PET-OMAD-S (machine-learned potential) gives CsCl-type InRh a V/N of 16 A^3/atom. As measured, it has a volume of 16.32 Å³/atom (diffraction).

DFT (PBE) predicts that hexagonal close-packed rhenium has a V/N of 15 A^3/atom. In experiments on it, the volume is 14.71 Å³/atom (diffraction).

DFT (PBE) predicts that InAlN2 [P3m1] (-2.4% biaxial strain in the (10-10) plane) has a V/N of 13 A^3/atom.

r2SCAN meta-GGA gives ordered Ge$_{0.25}$Si$_{0.75}$ [P3m1, No. 156] ((0001) biaxial strain, ε = +1.6%) a V/N of 21 A^3/atom.

PET-OMat-S (machine-learned potential) predicts that AlB2-type magnesium diboride (pressure: 10 GPa) has a V/N of 9 A^3/atom. As measured, MgB2 (P6/mmm) at ambient pressure has a volume of 9.68 Å³/atom (diffraction).

DFT (PBEsol) gives chalcopyrite GaP$_{0.5}$As$_{0.5}$ a V/N of 21 A^3/atom.

r2SCAN meta-GGA predicts that AgAlCuZr [P4mm, No. 99] has a V/N of 16 A^3/atom.

DFT (PBEsol) gives zinc-blende ZnSe [F-43m] a V/N of 22 A^3/atom. As measured, it has a volume of 22.76 Å³/atom (diffraction).

DFT (PBE) predicts that Ge$_2$LaRh$_2$ [I4/mmm, No. 139] has a V/N of 19 A^3/atom.

PET-OMAD-S (machine-learned potential) gives CsCl-type YTl [Pm-3m] a V/N of 26 A^3/atom. Experimentally, it has a volume of 26.39 Å³/atom (diffraction).

PBE+D3(BJ) gives silicon carbide (SiC) [P3m1, No. 156] ((0001) biaxial strain, ε = +0.75%) a V/N of 11 A^3/atom. As measured, unstrained SiC (R3m) has a volume of 10.35 Å³/atom (diffraction).

DFT (PBEsol) predicts that ScGaN2 [R-3m] (+0.5% biaxial strain in the (0001) plane) has a V/N of 10 A^3/atom.

r2SCAN meta-GGA predicts that CsS$_2$ [I4/mmm, No. 139] has a V/N of 36 A^3/atom.

PET-OMAD-S (machine-learned potential) gives half-Heusler ScPdSb [F-43m] (at 3 GPa) a V/N of 20 A^3/atom.

optB88-vdW predicts that Al$_2$AuCu [P3m1, No. 156] has a V/N of 16 A^3/atom.

DFT (PBE) predicts that L12 YPt3 [Pm-3m] (+1% biaxial strain in the (001) plane) has a V/N of 18 A^3/atom. In experiments on unstrained YPt3 (Pm-3m), the volume is 16.84 Å³/atom (diffraction).